SiGe (P-6m2)
functional: DFT (PBE)
cell volume per atom: 22.0 Å3/atom

TiSi₂C₃ (P3m1), (0001)-plane biaxial strain: -1.5%
functional: DFT-LDA
calculated minimum direct energy gap: 1.022 eV

Ta₂W₂S₄Te₃Se, 2D sheet
functional: r2SCAN meta-GGA
remark: doubtful
work function: 5.67 eV

TaO₂Br (P4/mmm)
functional: DFT (PBE)
volumetric mass density: 6.057 g/cm³
mean nearest-neighbor separation: 2.122 Å
unit cell dimension a: 3.889 Å
c: 5.308 Å
average distance from the Br site to its 2 nearest neighbors: 2.654 Å

ZnMn2O4 (I41/amd)
functional: DFT (PBEsol)
formation enthalpy: -1.65 eV/atom
experiment: formation enthalpy -1337 kJ/mol (hetaerolite, 298.15 K)

rocksalt GeSe
functional: DFT (PBE)
longitudinal sound velocity v_l (polycrystalline): 4.636 km/s
transverse wave speed c_T in a polycrystalline solid: 2.867 km/s
Θ_D (elastic): 331.5 K

Pb2HfTiO6 (P4mm)
functional: r2SCAN meta-GGA
remark: doubtful: it includes the strain energy of another functional's geometry
formation enthalpy: -2.74 eV/atom

GeAs2CS5 (P3m1)
functional: DFT-LDA
remark: doubtful: it includes the strain energy of another functional's geometry
formation enthalpy: 0.33 eV/atom

Ba2ScTaO6 (P4/mmm), +0.5% uniaxial strain along [100]
functional: DFT (PBEsol)
c: 8.268 Å
volumetric mass density: 7.152 g/cm³
mean nearest-neighbor separation: 2.163 Å
minimum first-shell coordination distance d_min of Sc: 2.040 Å
longest center-to-vertex distance in the Sc coordination polyhedron: 2.187 Å
average lateral strain: -0.110 %

galena (PbS) (Fm3̄m), +2.4% uniaxial strain parallel to [111]
functional: PET-MAD-S 1.6 (machine-learned potential)
total energy per atom referenced to zero strain: 2.146 meV per atom
uniaxial stress (+ tensile, − compressive): 1.102 GPa

Al5Co2MnPtNi (Pm)
functional: DFT (PBEsol)
spin polarization near the Fermi level: -7.03 %
highest spin moment of any atom: 1.145 μ_B

TaNbC₂ (P4/mmm), (110)-plane biaxial strain: +0.75%
functional: DFT (PBE)
DOS within ~0.2 eV of E_F: 0.332 states/eV per atom
average v_F: 8.678 10⁵ m/s

TiSeS (P-3m1)
functional: PBE+D3(BJ)
cell volume per atom: 19.1 Å3/atom

Mg₂CdZnO₄ (P3m1), +4.5% [11̄00]/[0001] shear strain
functional: GW (G₀W₀@PBE)
calculated band gap E_g: 2.06 eV

ZrSn₃S₇Se, 2D sheet
functional: HSE03
EA: 5.82 eV

NbW₆ (Fmmm), +0.5% uniaxial strain parallel to [001]
functional: DFT (PBE)
longest center-to-vertex distance in the W coordination polyhedron: 3.255 Å
average lateral strain: -0.146 %

GaAl₇P₈ (Pm)
functional: optB88-vdW
remark: doubtful: it includes the strain energy of another functional's geometry
formation enthalpy: -0.71 eV/atom

InSn₂N (P6₃/mmc)
functional: PET-OMAD-S (machine-learned potential)
formation enthalpy: 0.21 eV/atom

Mg₂SnSiN₄ (C2), +3.6% biaxial strain in (001), no Poisson relaxation
functional: PBE0@PBE
calculated minimum direct energy gap: 3.649 eV

WMoS4 (Cm)
functional: GLLB-SC
calculated minimum direct energy gap: 1.732 eV
experiment: WMoS4 (alloy, P63/mmc): smallest direct gap 1.85 eV (photoluminescence)

Pd₈GeSi₇ (Pm)
functional: r2SCAN meta-GGA
DOS within ~0.4 eV of E_F: 0.259 states/eV per atom

BaSrMn2O5 (Pmc21), no spin
functional: DFT (PBE)
energy relative to the FM-initialized state: 1350 meV per Mn atom

zinc-blende AlAs (F-43m), -1.5% biaxial strain in the (001) plane
functional: GFN1-xTB (tight binding)
total energy per atom referenced to zero strain: 2.450 meV per atom
average in-plane stress (σ_xx + σ_yy)/2 (tensile > 0): -1.253 GPa

ScSbSeTe2, sheet, +2.4% biaxial strain in its plane
functional: DFT (PBEsol)
calculated band gap E_g: 0.67 eV